With an independent-particle absorption spectrum (r2SCAN, shifted to HSE06's gap), we obtain for NaBaH₃ (I4/mcm) (gap: HSE06, wavelength: 589, thickness: 500) a calculated blueshift of the optical absorption onset from the electronic band gap of 0.50 eV, an index of refraction at 589 nm of 2.02 and a birefringence at a wavelength of 589 nm of 0.047.

With HSEsol, we obtain for HfGeCl₈ (P1̄) a magnetization M of 0.0 μB per atom.

In the lab, SnI2 (C2/m) shows a band gap of 2.4 eV. Calculations on tin diiodide (Pnma) with HSE yield a calculated Eg of 2.7 eV.

Calculations on Ca9Si3Sb2 (I-4m2) with r²SCAN yield a magnetization M of 0.0 μB per atom.

Calculations on IrSbP (P2₁/c) with r²SCAN yield a volumetric mass density of 10.24 g/cm³, a decomposition energy (negative if stable) of -11 meV per atom and a cohesive energy per atom of 4.99 eV/atom.

With r²SCAN, we obtain for CsBa2Tl (Fm-3m) a volumetric mass density of 5.77 g/cm³, a decomposition energy (negative if stable) of 154 meV per atom, a cohesive energy per atom of 1.86 eV/atom and a DOS(EF) of 0.29 per eV per atom.

Calculations on KPdVF₇ (C2/c) with r2SCAN+U yield a volumetric mass density of 3.25 g/cm³.

Calculations on La₂NiCoO₆ (R3̄) (double counting: following, kelvin: 600) with PBEsol+DMFT at 600 K, paramagnetic yield a DMFT band gap in the paramagnetic phase of 0.4 eV, a largest PM-state long-lived site magnetic moment along one axis calculated with DMFT of 1.7 μ_B and a largest single-axis instantaneous local moment from dynamical mean-field theory of 1.79 μ_B.

Experimentally, Sr5Ge3 (I4/mcm) has a volume of 32.61 Å³/atom (298 K, diffraction). With GGA-PBE, we obtain for Sr₅Ge₃ (I4/mcm) a V/N of 33 A^3/atom.

Calculations on antifluorite Li2S (Fm-3m) with a fit to the RPA's screening (on r2SCAN's bands) yield a screening parameter of 1.19 Å⁻¹.

With GGA-PBEsol, we obtain for IrOs₂O₆ (P4₂/mnm) a V/N of 11 A^3/atom.

Calculations on BaSrF4 (P4/mmm) with r²SCAN yield a formation energy from the elements of -4.2 eV/atom.

With GGA-PBE, we obtain for LaU2Te6 (Immm) a formation energy from the elements of -0.8 eV/atom.

Calculations on BaLa₂PtO₅ (P4/mbm) with PET-MAD corrected by r2SCAN, by classical dynamics at 300 K yield a coefficient of linear thermal expansion (CLTE) at 300 K from MD simulations using a DFT-corrected machine-learning potential of 13.5 ppm/K.

With evGW0 from PBE, we obtain for vacancy-ordered double perovskite potassium hexachloropalladate a lowest direct quasiparticle bandgap at the evGW₀ level of 3.48 eV.

Calculations on NaPd2P (R-3m) with r²SCAN yield a magnetization M of 0.0 μB per atom.

With r²SCAN, we obtain for CsCdTl3 (I-4m2) a V/N of 35 A^3/atom.

With HSE, we obtain for LaAlTeO₆ (P312) a calculated minimum direct energy gap of 5.75 eV.

Calculations on TlGaCr2O8 (C2/m) with HSE yield a calculated Eg of 3.4 eV.

With r2SCAN+rVV10, we obtain for SrYb₂F₆ (P6̄) a magnetization M of 0.0 μB per atom.

With r²SCAN, we obtain for LuAl₃O₆ (R3) a bulk modulus B0 of 210 GPa.

Calculations on LiMoN₂ (R3m) with r²SCAN yield a volumetric mass density of 5.65 g/cm³, a cohesive energy per atom of 4.82 eV/atom and a DOS(EF) of 0.59 per eV per atom.

With r2SCAN+rVV10, we obtain for Rb₂CuTaSe₄ (F222) a volumetric mass density of 5.02 g/cm³, a decomposition energy (negative if stable) of -6 meV per atom and a cohesive energy per atom of 4.23 eV/atom.

Experimentally, CoRh2S4 (Fd-3m) has a Néel temperature of 400 K (spinel). With r2SCAN fit to orders, Monte Carlo, we obtain for thiospinel CoRh₂S₄ (transition: Néel) an antiferromagnetic ordering temperature T_N by total-energy mapping of 319 K.